Calculated properties

Experimentally, NaNO2 (Imm2) has a refractive index of 1.412 (single crystal, at 588.9 nm, middle principal value). According to DFT-PBEsol, NaNO2 (space group Imm2) has a minimum optical phonon frequency ω$_{min}$ at the Γ point (imaginary modes negative) of 128.7 cm⁻¹, a ⟨ε$_{∞}$⟩ of 2.280 and a mean long-wavelength refractive index of 1.510.
As measured, PdSb (P63/mmc) has a volume of 20.10 Å³/atom (diffraction). According to PET-OMat-S (machine-learned potential), sudburyite (palladium antimonide) has a volume per atom of 21.1 Å³ per atom.
At the DFT-PBEsol level, tetragonal KIF$_{4}$ (potassium tetrafluoroiodate) (space group I4/mcm, tetragonal) shows a minimum optical phonon frequency ω$_{min}$ at the Γ point (imaginary modes negative) of 55.82 cm⁻¹, a ⟨ε$_{∞}$⟩ of 2.366, a mean long-wavelength refractive index of 1.538 and a linear birefringence (e-ray index minus o-ray index) of 0.055.
According to MEAM (force field), trigonal MnNi$_{2}$Co (space group P3m1, trigonal) has a modulus of rigidity (Hill average) of 74.91 GPa, a Hill Young's modulus E$_{H}$ of 197.6 GPa, a C11 of 295.4 GPa, a C12 of 137.2 GPa, a C13 of 117.5 GPa and a C33 of 303.6 GPa.